crystal & symmetry & case & functional & remark & result & lab value \\
\hline
Tl2SnCd2Te4 & C2/m & on the lattice of Tl2SnZn2Te4 & PET-OMAD-S (machine-learned potential) & - & lowest optical phonon at the zone centre (negative if imaginary) 34.24 cm⁻¹ & - \\
BaMg$_3$La$_2$ & No. 123 & -3% uniaxial deformation along [110] & HSE06 & - & lowest optical phonon at the zone centre (negative if imaginary) 55.12 cm⁻¹ & - \\
L12 CrPd$_3$ & No. 221 & +2.25% shear deformation between [110] and [001] & SevenNet-0 (machine-learned potential) & not the ground state & lowest optical phonon at the zone centre (negative if imaginary) 81.10 cm⁻¹ & - \\
RhNiCuIn & No. 216 & - & HSE06 & - & lowest optical phonon at the zone centre (negative if imaginary) 168.2 cm⁻¹ & - \\
Sc$_4$Au$_3$In & No. 166 & +1% biaxial strain parallel to (10$\bar{1}$0) & PBEsol & - & lowest optical phonon at the zone centre (negative if imaginary) 19.29 cm⁻¹ & - \\
magnesium orthogermanate (Mg$_2$GeO$_4$) & No. 36 & at the lattice parameters of Mg$_2$SiO$_4$ & r2SCAN & - & lowest optical phonon at the zone centre (negative if imaginary) 84.04 cm⁻¹; mean electronic relative permittivity 3.311; long-wavelength refractive index (mean over directions) 1.819 & unstrained Mg2GeO4 (Fd-3m): refractive index 1.769 (powder, at 589 nm, grain immersion in white light) \\
cubic double perovskite strontium aluminum tantalate & - & 2 GPa & PBEsol & - & lowest optical phonon at the zone centre (negative if imaginary) -51.12 cm⁻¹ & - \\
Ga$_5$AlN$_2$P$_4$ & No. 156 & - & PET-OMat-S (machine-learned potential) & - & lowest optical phonon at the zone centre (negative if imaginary) 49.87 cm⁻¹ & - \\